DFT results

Q: What does PW91 give for TiMoN in #74 (under uniaxial strain of +0.5% in the [010] direction)?
A: The density of states N(E) averaged over approximately E_F ± 0.2 eV is 0.611 states/eV per atom.

Task: estimate the DFT (r2SCAN) result for HfGeSiO6 in #3.
Answer: conduction-band effective mass 0.61 mₑ

Task: estimate the SevenNet-l3i5+D3(BJ) (machine-learned potential) result for ferroelectric LiNbO3 in R3c (started as Cc).
Answer: atomic volume 10.8 Å³ per atom
Measurements on it find a volume of 10.62 Å³/atom (293 K, diffraction).

Task: estimate the WC result for Rb2Co3S4 in #69.
Answer: maximum spin magnetic moment on a single atom 0.909 μ_B

Q: What does r²SCAN+D3(BJ) give for LiCl in I4/mmm?
A: The ΔE_f is -2.07 eV/atom.
Experimentally, LiCl (Fm-3m) has a formation enthalpy of -98.7 kcal/mol (298 K).

Q: What does PET-OMAD-S (machine-learned potential) give for Pb2SnTiO6 in #38 (+1% (001) biaxial strain, out-of-plane dimension fixed)?
A: The ΔE vs. the undeformed cell is 2.646 meV per atom and the mean in-plane stress σ_∥ (positive = tensile) is 3.152 GPa.

Task: estimate the PET-OMAD-S (machine-learned potential) result for C15b Laves phase MgCu4Sn (under uniaxial strain of -0.75% in the [110] direction).
Answer: atomic volume 14.0 Å³ per atom

Task: estimate the MACE-MPA-0 (machine-learned potential) result for ordered Ta2.5Nb2.5N6 in #150.
Answer: lowest zone-center optical phonon frequency (negative if imaginary) 58.83 cm^-1

Task: estimate the DFT (PBE) result for gallium mononitride (GaN).
Answer: atomic volume 11.8 Å³ per atom
Experimentally, it has a volume of 11.52 Å³/atom (diffraction).

Q: What does PBE+D3(BJ) give for AuTlCl4 in #12?
A: The average distance from the Tl site to its 6 nearest neighbors is 2.647 Å.

Q: What does MACE-MPA-0 (machine-learned potential) give for ordered Sn0.25Si0.75O2 in #81 (remark: without LO-TO splitting)?
A: The highest phonon wavenumber at q = 0 (without LO–TO splitting) is 1081 cm^-1.

Q: What does HSE06@PBE give for Mg3ZnO4 in P4/mmm (-1.5% uniaxial strain along [001])?
A: The calculated smallest direct gap is 5.718 eV.

Task: estimate the PET-MAD-S 1.6 (machine-learned potential) result for ordered Si0.5Sn0.5 in #164.
Answer: bulk modulus B 55 GPa

Q: What does GFN1-xTB (tight binding) give for TaSi5C6 in #156?
A: The density of states N(E) averaged over approximately E_F ± 0.4 eV is 0.241 states/eV per atom.

Task: estimate the revTPSS result for tetragonal hafnium(IV) oxide (under uniaxial strain of +2% in the [001] direction).
Answer: lowest zone-center optical phonon frequency (negative if imaginary) 78.89 cm^-1

Task: estimate the SevenNet-0 (machine-learned potential) result for AlCu in Pm-3m.
Answer: energy per atom referenced to the P-1 structure 42.46 meV per atom

Q: What does rev-vdW-DF2 give for SiCN2H5BrCl2 in #25 (under an applied pressure of 1.5 GPa)?
A: The reciprocal of the direction-averaged inverse hole effective mass is 0.192 mₑ.

Task: estimate the DFT (PBEsol) result for CuGaPCl in #24 ((100) plane strained biaxially by -1%).
Answer: longest Cu–X distance (X = first-shell neighbor) 2.198 Å and lattice strain perpendicular to the (100) planes 1.339 %

Task: estimate the HSE06@PBE result for Al3B5N8 in Cm (+2% uniaxial strain along [100], other dimensions held).
Answer: calculated smallest direct gap 4.705 eV

Task: estimate the r²SCAN+rVV10 result for Mo3VSe4Te4 in Cm (+1% uniaxial strain along [100]).
Answer: atomic volume 23.3 Å³ per atom

Task: estimate the DFT-LDA result for VMn2Al in #131 (remark: doubtful: it includes the strain energy of another functional's geometry).
Answer: ΔE_f -0.25 eV/atom

Task: estimate the PET-MAD-S 1.6 (machine-learned potential) result for TiMoAl4 in #38 (remark: without LO-TO splitting).
Answer: highest phonon wavenumber at q = 0 (without LO–TO splitting) 369 cm^-1

Q: What does DFT (PBEsol) give for ordered Ga0.5Al0.5BN2 in #156 ((0001) plane strained biaxially by -1.5%)?
A: The lattice strain perpendicular to the (0001) planes is 0.427 %.

Q: What does DFT-LDA give for ordered Cd0.5Zn0.5S0.5Se0.5 in #156 (remark: doubtful)?
A: The low-frequency dielectric constant is 10.3.